Computed values

Crystal; Space group; experimental value; Method; Remark; Result
HgSrN; P4_2/mmc, no. 131; -; PET-MAD-S 1.6 (machine-learned potential); -; "elastic stiffness constant C44 17.07 GPa; polycrystalline Poisson's ratio ν (Hill average) 0.299; vL (polycrystal) 3.465 km/s; speed of sound (shear waves, polycrystal) 1.856 km/s; ΘD (elastic) 222.0 K"
W5MoN6; P-6m2, no. 187; -; PET-OMat-S (machine-learned potential); -; "elastic stiffness constant C44 86.88 GPa; polycrystalline Poisson's ratio ν (Hill average) 0.335; vL (polycrystal) 6.064 km/s; speed of sound (shear waves, polycrystal) 3.022 km/s; ΘD (elastic) 463.5 K"
ordered W0.8Mo0.2N; P-6m2, no. 187; -; PET-MAD-S 1.6 (machine-learned potential); -; elastic stiffness constant C44 83.78 GPa
ScNbPb4; I422, no. 97; -; PET-OMat-S (machine-learned potential); -; elastic stiffness constant C44 23.62 GPa
CdHgZn2Se4; P3m1, no. 156; -; PET-OMAD-S (machine-learned potential); -; elastic stiffness constant C44 17.12 GPa
HfTi5N6; P-6m2, no. 187; -; PET-MAD-S 1.6 (machine-learned potential); -; elastic stiffness constant C44 147.7 GPa
HfGeCSi; P3m1, no. 156; -; PET-OMAD-S (machine-learned potential); -; "elastic stiffness constant C44 44.20 GPa; polycrystalline Poisson's ratio ν (Hill average) 0.312; vL (polycrystal) 4.968 km/s; speed of sound (shear waves, polycrystal) 2.599 km/s; ΘD (elastic) 331.9 K"
Zn2Ge; Fm-3m; -; r²SCAN; -; "elastic stiffness constant C44 29.13 GPa; polycrystalline Poisson's ratio ν (Hill average) 0.367; vL (polycrystal) 4.020 km/s; speed of sound (shear waves, polycrystal) 1.843 km/s; ΘD (elastic) 237.5 K"
InGaAsSb; R3m, no. 160; -; GGA-PBE; doubtful; "elastic stiffness constant C44 23.17 GPa; polycrystalline Poisson's ratio ν (Hill average) 0.264; calculated Vickers hardness (empirical relation) 3.936 GPa; vL (polycrystal) 3.912 km/s; speed of sound (shear waves, polycrystal) 2.216 km/s; ΘD (elastic) 236.6 K"
Pb2AlSbO6; P4/mmm, no. 123; -; MACE-MPA-0 (machine-learned potential); -; elastic stiffness constant C44 99.23 GPa
kesterite Ag2ZnSiSe4; -; -; PET-OMat-S (machine-learned potential); -; "elastic stiffness constant C44 22.76 GPa; polycrystalline Poisson's ratio ν (Hill average) 0.347; vL (polycrystal) 3.780 km/s; speed of sound (shear waves, polycrystal) 1.830 km/s; ΘD (elastic) 209.7 K"
hexagonal-diamond germanium; -; "Ge (Fd-3m): Poisson's ratio 0.28, microindentation hardness 800 kgf/mm², or 7.85 GPa (single crystal), longitudinal speed of sound 5.41 km/s; Ge (cubic, Fd-3m): transverse speed of sound 3.2 km/s; Ge (diamond, Fd-3m): Debye temperature 360 K (mean value)"; GGA-PBEsol; doubtful; "elastic stiffness constant C44 37.83 GPa; polycrystalline Poisson's ratio ν (Hill average) 0.216; calculated Vickers hardness (empirical relation) 7.158 GPa; vL (polycrystal) 4.989 km/s; speed of sound (shear waves, polycrystal) 3.003 km/s; ΘD (elastic) 348.0 K"
barium iron niobate (Ba2FeNbO6); P4/mmm, no. 123; -; PET-OMat-S (machine-learned potential); -; elastic stiffness constant C44 92.73 GPa
ScAuC; P6_3mc, no. 186; -; PET-MAD-S 1.6 (machine-learned potential); -; "elastic stiffness constant C44 58.35 GPa; polycrystalline Poisson's ratio ν (Hill average) 0.331; vL (polycrystal) 4.159 km/s; speed of sound (shear waves, polycrystal) 2.091 km/s; ΘD (elastic) 282.4 K"
face-centered cubic ruthenium; -; "Ru (P63/mmc): longitudinal speed of sound 6.78 km/s (single crystal, 295 K), Debye temperature 600 K (0 K); Ru (hcp, P63/mmc): Poisson's ratio 0.25, transverse speed of sound 3740 m/s"; GGA-PBEsol; -; "elastic stiffness constant C44 273.9 GPa; polycrystalline Poisson's ratio ν (Hill average) 0.252; vL (polycrystal) 7.028 km/s; speed of sound (shear waves, polycrystal) 4.045 km/s; ΘD (elastic) 564.7 K"
Y2SeTe2; P-6m2, no. 187; -; MACE-MPA-0 (machine-learned potential); -; "elastic stiffness constant C44 10.93 GPa; polycrystalline Poisson's ratio ν (Hill average) 0.328; vL (polycrystal) 3.661 km/s; speed of sound (shear waves, polycrystal) 1.851 km/s; ΘD (elastic) 186.1 K"